{"compound": "rhombohedral GaBAsSb", "space_group": "No. 160", "system": "under biaxial strain of +2.4% in the (0001) plane", "method": "r2SCAN meta-GGA", "volume [Å^3/atom]": 21.4}
{"compound": "tetragonal B2NP", "space_group": "No. 115", "system": "+0.5% axial strain in the [001] direction", "method": "DFT-LDA", "volume [Å^3/atom]": 8.5}
{"compound": "BaPd2P2", "space_group": "I4/mmm", "method": "MS2", "DOS within ~0.2 eV of EF [states/eV per atom]": 0.392}
{"compound": "rock-salt CaTe", "space_group": "Fm-3m", "system": "-3% biaxial strain in the (111) plane", "method": "DFT (PBEsol)", "calculated smallest direct gap [eV]": 2.206}
{"compound": "cubic Ba4SO3", "space_group": "No. 221", "method": "DFT (PBEsol)", "ΔEf [eV per atom]": -2.32}
{"compound": "hexagonal AuCd", "space_group": "No. 194", "system": "at the lattice parameters of AuSn", "method": "WC", "DOS within ~0.2 eV of EF [states/eV per atom]": 0.271, "Fermi-surface average of vF [10⁵ m/s]": 11.05}
{"compound": "wurtzite ZnS", "space_group": "P63mc", "system": "+0.5% uniaxial strain along [0001]", "method": "PET-OMat-S (machine-learned potential)", "remark": "without LO-TO splitting", "highest Γ-point phonon frequency [cm⁻¹]": 319, "lab value": "unstrained ZnS (F-43m): highest zone-centre phonon = 277 cm⁻¹ (Raman scattering at room temperature)"}
{"compound": "trigonal CaZn2P2", "space_group": "No. 164", "method": "r2SCAN meta-GGA", "me* [m0]": 0.33}
{"compound": "tetragonal ordered Zr0.5Ti0.5N", "space_group": "No. 129", "system": "2:2 superlattice", "method": "DFT (PBEsol)", "phonon contribution to the basal-plane electrical resistivity at 300 K [μΩ cm]": 27.49, "e-ph resistivity at 300 K (I ∥ c) [μΩ cm]": 22.63, "dimensionless electron–phonon coupling λel-ph": 1.078, "electron mean free path λ (300 K) [nm]": 3.226}
{"compound": "MoSi2-type Ti2Pd", "space_group": "I4/mmm", "method": "EAM (force field)", "volume [Å^3/atom]": 17.2, "lab value": "volume = 16.00 Å³/atom (diffraction)"}
{"compound": "layered lithium niobite", "system": "at 8 gigapascals", "method": "PET-MAD-S 1.6 (machine-learned potential)", "mean phonon thermal conductivity κph at a temperature of 300 K [W m-1 K-1]": 22.61, "κL (⊥ c, 300 K) [W m-1 K-1]": 30.45, "lattice contribution to the c-axis thermal conductivity at 300 K [W m-1 K-1]": 6.946, "mean phonon thermal conductivity κph at 300 K, excluding phonon-isotope scattering [W m-1 K-1]": 22.83}
{"compound": "tetragonal Hf2Au", "space_group": "No. 139", "system": "under biaxial strain of +1.6% in the (001) plane", "method": "PBE+rVV10L", "DOS within ~0.2 eV of EF [states/eV per atom]": 0.404, "Fermi-surface average of vF [10⁵ m/s]": 4.352, "strain energy [meV atom⁻¹]": 4.466, "direction-averaged in-plane stress σip (positive for tension) [GPa]": 2.171}